Calculated properties

Crystal, Symmetry, System, Theory, Mean atomic volume [A^3/atom], experiment
Lu12Fe2Pb3, "I4/mmm, no. 139", -, DFT (PBE), 26.1, -
RuCu, "Cmmm, no. 65", -, PET-OMAD-S (machine-learned potential), 12.8, -
GeTi2O6, C2, -, MACE-MPA-0+D3(BJ) (machine-learned potential), 16.6, -
Ni3AgCu2Sn2, "Pmm2, no. 25", -, DFT (PBE), 14.5, -
Cd2Re2O7, "Fd-3m, no. 227", -, MACE-MPA-0 (machine-learned potential), 12.6, volume 12.13 Å³/atom (diffraction)
MoSeTe, "P-3m1, no. 164", -, rev-vdW-DF2, 22.9, -
GeC2O6, "C222, no. 21", -, PW91, 10.8, -
hexagonal close-packed Ru, -, -, DFT-LDA, 13.1, volume 13.57 Å³/atom (diffraction)
GeSi2N4, Pm, -1.5% uniaxial strain along [100], SevenNet-0+D3(BJ) (machine-learned potential), 11.0, -
CoSe, P63/mmc, +1.5% uniaxial strain along [0001], DFT (PBEsol), 14.1, unstrained CoSe (P63/mmc): volume 15.12 Å³/atom (diffraction)
CaHfPt2, "Amm2, no. 38", -, DFT-LDA, 19.0, -
Ge3SiO8, "C2/m, no. 12", -2.4% uniaxial strain parallel to [100], PET-OMAD-S (machine-learned potential), 8.9, -
TiCrP, "P-62m, no. 189", -, DFT (PBE), 12.8, volume 12.96 Å³/atom (diffraction)
SrMgTi2O6, "Fm-3m, no. 225", -, RPBE, 12.1, -
hcp Re, P63/mmc, -, DFT (PBEsol), 14.6, volume 14.71 Å³/atom (diffraction)
In3GaS6, "R3, no. 146", -1.5% isotropic strain within the (0001) plane, revTPSS, 21.0, -
B2PN, "P-4m2, no. 115", -, RPBE, 8.9, -
WMoS4, "P-6m2, no. 187", +1.2% uniaxial strain parallel to [11-20], PBE+D3(BJ), 17.5, -
rhombohedral Bi, R-3m, -, DFT (PBE), 36.8, volume 35.38 Å³/atom (diffraction)
RbInZr2O6, "I-42m, no. 121", -, DFT-LDA, 12.9, -
MgPbSSe, "R3m, no. 160", -2.4% isotropic strain within the (11-20) plane, DFT (PBE), 23.2, -
La5Sb3, "P6_3/mcm, no. 193", -, PBE+D3(BJ), 32.2, -
PbSnHfTiO6, "F-43m, no. 216", -, SevenNet-0 (machine-learned potential), 13.3, -
V6CN2, "P312, no. 149", -, PET-MAD-S 1.6 (machine-learned potential), 10.5, -
TaSiGe2, P3m1, -, PET-MAD-S 1.6 (machine-learned potential), 22.6, -
Pd2GeSi, "P2_1/m, no. 11", -, DFT (PBE), 15.9, -
SrPbSi2O6, "P4/mmm, no. 123", -, MACE-MPA-0 (machine-learned potential), 10.3, -
B2 AgF, -, -, DFT (PBEsol), 12.9, AgF (Fm-3m): volume 14.89 Å³/atom (diffraction)
Al3B5N8, "Pmm2, no. 25", 4.5 GPa, DFT-LDA, 9.0, -
CsCl-type LaMg, -, -, vdW-DF-cx, 30.0, volume 31.05 Å³/atom (diffraction)
HfSi2N4, "Cc, no. 9", 4 GPa, SevenNet-0+D3(BJ) (machine-learned potential), 10.5, -
MgZnO2, Pmc21, -, PBE+D3(BJ), 12.0, -